First-principles data

Crystal	Space group	System	Functional	Remark	Result
lutetium oxyiodide (LuOI)	P4/nmm	(001) face	band alignment in G0W0 (on r2SCAN's bands)	-	ionisation energy by G0W0 7.68 eV; electron affinity by G0W0 at the most stable face 2.53 eV
Si: silicon with 1 B, 1 O and 1 H added, and 2 Si removed, structure 0cd6e2	-	-	our DFT code (PBEsol)	-	energy from the start 0.57 eV
MgPtSi	Pnma	(100) face	r²SCAN	-	surface energy 1.12 J/m2
Pt3Sn overlayer on Re(0001) (−1% strain, 200 °C)	-	-	RPBE harmonic vibrations	-	M-CO stretch of atop CO 421 cm⁻¹; C-O stretch of atop CO 2050 cm⁻¹
Mo2S7Zn	P-421m	-	r2SCAN+rVV10	-	density 2.87 g/cm³; energy above competing phases 389 meV/atom; cohesive energy 3.92 eV/atom
LaYSe2S	P21/m	-	r²SCAN	-	formation energy -2.36 eV/atom
LiMgO12Ta4	Cmmm	(110) face	r²SCAN	-	surface energy 0.90 J/m2
As-doped Ga32In4N36	-	-	VASP (PBE+U)	-	level above the valence edge 0.1578 eV; barrier to hole capture 0.00232 eV; log10 of the hole capture coefficient -6.32 cm³/s
Ir3Pt	R-3m	-	r²SCAN	-	net magnetic moment 0.00 μB/atom
Ac2SbTe	P4/mmm	(110) face	RPBE	-	adsorption energy of H by RPBE 0.30 eV; adsorption energy of CO by RPBE -0.41 eV; adsorption energy of H less that of CO by RPBE 0.71 eV
CaGe2Sc	Pmmn	-	r²SCAN	-	density 4.43 g/cm³; energy above competing phases 51 meV/atom; cohesive energy 4.24 eV/atom; states at Fermi level 0.43 per eV per atom
BaMo4P4	Cmmm	(100) face, same orientation, cut at a different position	GGA-PBE	-	surface energy 0.72 J/m2
SiMe3(NCC(F)(F)F), 100 °C	-	-	B3LYP-D3(BJ)	-	saddle energy on oxide 0.64 eV; reaction energy on oxide -0.80 eV
negatively charged NV defect in diamond subjected to a strain ε = (−2%, +1%, −0.5%)	-	-	VASP (PBE)	-	zero-field splitting D 3027 MHz; rhombic splitting E 60.3 MHz; dipolar coupling b of ¹³C at C1 26.1 MHz
Bi2LiTe3Th4	R-3m	(0001) face	r2SCAN+rVV10	-	work function 3.18 eV
Cd-doped GaSb (10^18.82 cm⁻³) grown at 550 °C with an anion share of 0.45	-	-	our DFT code (r2SCAN)	an upper limit	log10 of the compensating charge per cm³ 12
strontium pyrophosphate (Sr2P2O7)	C2/c	-	PBEsol ΔSCF, scaled to measurement	-	energy of Ce³⁺'s lowest 4f-5d absorption 3.79 eV; energy of Ce³⁺'s 5d-4f emission 3.45 eV
Al4Gd2La	Immm	-	r²SCAN	-	net magnetic moment 2.26 μB/atom
ErIr2Y	Fm-3m	-	r²SCAN	-	volume 19.6 Å³/atom
Bi3ReO8	I213	N on O's site	r2SCAN, against HSE06's band edges	-	defect's deepest level, from the nearer band edge 0.90 eV; defect's donor level, below the conduction-band bottom 2.95 eV; dopant acceptor level above the valence-band top 0.90 eV
potassium dihydrogen vanadate (KVO2(OH)2)	P21	-	r²SCAN	-	calculated band gap 3.93 eV
L12 In3Y	-	(110) face	GGA-PBE	-	work function 3.88 eV
AgLi3Te2	Ia-3	H_i	the study of a defect (r2SCAN, against HSE06's band edges)	-	formation energy of interstitial H⁺ at the valence-band top 1.06 eV; defect's formation energy in mid-gap, under the growth that favours it 1.92 eV
monocalcium aluminate (CaAl2O4)	Cmcm	-	r²SCAN	-	calculated band gap 5.35 eV
Ag5CuPd2	P4/mmm	-	r²SCAN	-	volume 15.9 Å³/atom
LAU-type SiO2 containing 0 bridging CH2 groups	-	-	r2SCAN-D4	-	stiffness under even strain 38.6 GPa; binding of H2O 33.7 kJ/mol
dolomite-type barium titanium borate	R-3	-	r²SCAN	-	net magnetic moment 0.00 μB/atom
AcB2Ir2	Fddd	(010) face	GGA-PBE	-	work function 3.71 eV
MoS2: monolayer MoS2 with 2 O and 2 H added, and 2 S removed, structure fd67cc	-	-	our DFT code (PBEsol)	-	energy from the start -2.20 eV
ZrGeSb	P4/nmm	-	GGA-PBE	-	formation energy -0.60 eV/atom
Bi2Co2Ga2O9	Pbam	-	r2SCAN+U	-	formation energy -1.59 eV/atom
HfO2: monoclinic HfO2 with 2 Al and 2 H added, and 2 Hf and 1 O removed, in charge state +2, structure 1baeb8	-	-	our DFT code (PBEsol)	-	energy from the start 0.49 eV